First-principles data

Task: estimate the PBEsol+U result for NaKMnF4 [I4mm].
Answer: V/N 15.5 Å3/atom

Task: estimate the PBEsol result for Rb2PtI6 [Fm-3m] (+3% biaxial strain in the (001) plane).
Answer: V/N 39.1 Å3/atom
In experiments on unstrained Rb2PtI6 (Fm-3m), the volume is 39.20 Å³/atom (diffraction).

Task: estimate the PBE+D3(BJ) result for CsCl-type CsF [Pm-3m].
Answer: V/N 24.5 Å3/atom
Measurements on CsF (Fm-3m) find a volume of 27.11 Å³/atom (diffraction).

Task: estimate the CHGNet 0.3.0 (machine-learned potential) result for chalcopyrite MgSiN2 [I-42d] (-3.6% biaxial strain in the (001) plane).
Answer: V/N 10.5 Å3/atom

Task: estimate the PET-OMat-S (machine-learned potential) result for Pb4GeSn3 [P2] (-2% uniaxial strain along [001]).
Answer: V/N 38.1 Å3/atom

Q: What does PET-OMAD-S (machine-learned potential) give for SnSi4C5 [R3m]?
A: The V/N is 11.4 Å3/atom.

Task: estimate the PET-OMat-S (machine-learned potential) result for hexagonal La2O3 [P-3m1].
Answer: V/N 16.6 Å3/atom
In experiments on La2O3 (Ia-3), the volume is 18.62 Å³/atom (diffraction).

Q: What does PBEsol give for Pt4GeSi3 [Pm]?
A: The V/N is 15.3 Å3/atom.

Q: What does r2SCAN give for zincblende SiSn?
A: The V/N is 27.2 Å3/atom.

Task: estimate the PBEsol+D3(BJ) result for CaZn2P2 [P-3m1].
Answer: V/N 17.8 Å3/atom
In experiments on CaZn2P2 (P-3m1), the volume is 19.31 Å³/atom (diffraction).

Task: estimate the PBE result for Si4GeSn3 [R3m] (+1.6% biaxial strain in the (0001) plane).
Answer: V/N 27.1 Å3/atom

Task: estimate the PET-MAD-S 1.6 (machine-learned potential) result for Ga3AlAs4 [R3m] (-1% uniaxial strain along [1-100]).
Answer: V/N 22.7 Å3/atom

Task: estimate the PBE result for SnGe7Si2 [R3m] (+1.5% biaxial strain in the (0001) plane).
Answer: V/N 24.8 Å3/atom

Q: What does rev-vdW-DF2 give for MnPS3 [C2/m]?
A: The V/N is 19.9 Å3/atom.

Q: What does rev-vdW-DF2 give for CdSnS2 [P4mm]?
A: The V/N is 24.2 Å3/atom.

Q: What does PBEsol give for In2AuSb3 [P-3m1]?
A: The V/N is 26.0 Å3/atom.

Q: What does PBEsol give for Ta6SnGe [Pm-3] (+0.5% biaxial strain in the (001) plane)?
A: The V/N is 17.6 Å3/atom.

Q: What does rigid-ion Morse (force field) give for m-ZrO2 (at 8 GPa)?
A: The V/N is 11.3 Å3/atom.
As measured, ZrO2 (P21/c) at ambient pressure has a volume of 11.73 Å³/atom (298 K, diffraction).

Task: estimate the PBEsol result for HgTiPt2 [Fm-3m].
Answer: V/N 16.3 Å3/atom

Task: estimate the LDA result for Ni6SbTe2 [I4mm] (-1% biaxial strain in the (110) plane).
Answer: V/N 14.4 Å3/atom

Q: What does MACE-MPA-0 (machine-learned potential) give for HfSiO4 [Fmmm]?
A: The V/N is 24.0 Å3/atom.
When HfSiO4 (I41/amd) is measured, the volume is 10.73 Å³/atom (diffraction).

Task: estimate the PBE result for ScInSi2O7 [C2] (+2% uniaxial strain along [010]).
Answer: V/N 12.2 Å3/atom

Q: What does vdW-DF-C09 give for Sn7CuO8 [Cm] (remark: doubtful)?
A: The V/N is 17.6 Å3/atom.

Task: estimate the PET-MAD-S 1.6 (machine-learned potential) result for B12GeC2 [Cm].
Answer: V/N 8.1 Å3/atom